r²SCAN predicts that Na₁₂Ce₇O₂₁ in #1 has a rigidity modulus of 28 GPa and an elastic modulus of 73 GPa.

r2SCAN+rVV10 predicts that GaZn₇CdLiSe₈S₂ in #10 has a rigidity modulus of 21 GPa and an elastic modulus of 55 GPa.

r²SCAN predicts that SrCd3B8O16 in P63 has a rigidity modulus of 97 GPa and an elastic modulus of 248 GPa.

r2SCAN+rVV10 gives CH3NH3TlGe2Cl6 in P1 a rigidity modulus of 7 GPa and an elastic modulus of 17 GPa.

r2SCAN+U predicts that Ga₃FeO₆ in #2 has a rigidity modulus of 70 GPa and an elastic modulus of 184 GPa.

r²SCAN predicts that NdTlSe₂ in #166 has a rigidity modulus of 23 GPa and an elastic modulus of 58 GPa.

r2SCAN+rVV10 predicts that TcZnO₃F₃ in #4 has a rigidity modulus of 31 GPa and an elastic modulus of 74 GPa.

r²SCAN gives Al₄Ni₃O₉ in #2 a rigidity modulus of 111 GPa and an elastic modulus of 281 GPa.

PBEsol predicts that Ta₆CN₂ in #162 has a rigidity modulus of 144 GPa and an elastic modulus of 372 GPa.

r²SCAN gives Zn₂MgO₃ in #9 a rigidity modulus of 45 GPa and an elastic modulus of 121 GPa.

r²SCAN gives IrMoB in #62 a rigidity modulus of 119 GPa and an elastic modulus of 318 GPa.

r²SCAN predicts that Al₈Re₅ in #139 has a rigidity modulus of 95 GPa and an elastic modulus of 245 GPa.

r²SCAN gives ZrNbRu2 in Fm-3m a rigidity modulus of 56 GPa and an elastic modulus of 155 GPa.

r²SCAN gives Cs2CrO4 in Pnma a rigidity modulus of 12 GPa and an elastic modulus of 31 GPa.

r2SCAN+rVV10 gives NaCl-type strontium telluride a rigidity modulus of 23 GPa and an elastic modulus of 58 GPa.

r²SCAN gives Ta48CrSi15 in P1 a rigidity modulus of 81 GPa and an elastic modulus of 215 GPa.

r²SCAN predicts that Co₄SiSb₂ in #194 has a rigidity modulus of 70 GPa and an elastic modulus of 180 GPa.

PBEsol predicts that Cu₄V₃ in #67 has a rigidity modulus of 53 GPa and an elastic modulus of 145 GPa.

r2SCAN+rVV10 predicts that InBi₄K₅Se₂S₈ in #166 has a rigidity modulus of 26 GPa and an elastic modulus of 65 GPa.

r²SCAN gives Ga₃Zr in #139 a rigidity modulus of 63 GPa and an elastic modulus of 157 GPa.

r2SCAN+rVV10 predicts that TaNbSi4 in P6222 has a rigidity modulus of 157 GPa and an elastic modulus of 371 GPa.

r²SCAN gives La2Si2O7 in P21/m a rigidity modulus of 43 GPa and an elastic modulus of 113 GPa.

r²SCAN predicts that B2 ruthenium aluminide in #221 has a rigidity modulus of 116 GPa and an elastic modulus of 297 GPa. Measurements on RuAl (Pm-3m) find a shear modulus of 106 GPa (polycrystal, experimental column of Table 8) and a Young's modulus of 271 GPa (polycrystal, experimental column of Table 8).

r2SCAN+rVV10 predicts that CaYSi2Te6 in P-1 has a rigidity modulus of 16 GPa and an elastic modulus of 41 GPa.

r²SCAN gives LaNaSb₂O₇ in #74 a rigidity modulus of 95 GPa and an elastic modulus of 236 GPa.

r²SCAN gives calcium silicon nitride in #19 a rigidity modulus of 88 GPa and an elastic modulus of 218 GPa.

r²SCAN predicts that ordered Rb₀.₂₅Li₀.₇₅O in #12 has a rigidity modulus of 17 GPa and an elastic modulus of 42 GPa.

r²SCAN gives Cu₂Ta₂Hf₂Ge₂Si₄SeS in #129 a rigidity modulus of 79 GPa and an elastic modulus of 191 GPa.

r²SCAN predicts that Pt₃Ba₂O₈ in #12 has a rigidity modulus of 33 GPa and an elastic modulus of 91 GPa.

PBEsol predicts that Hf2ZrC2N in P4/nmm has a rigidity modulus of 191 GPa and an elastic modulus of 459 GPa.

r²SCAN gives GaV₃Si₅ in #152 a rigidity modulus of 147 GPa and an elastic modulus of 346 GPa.

r²SCAN predicts that SnAgY in #216 has a rigidity modulus of 39 GPa and an elastic modulus of 99 GPa.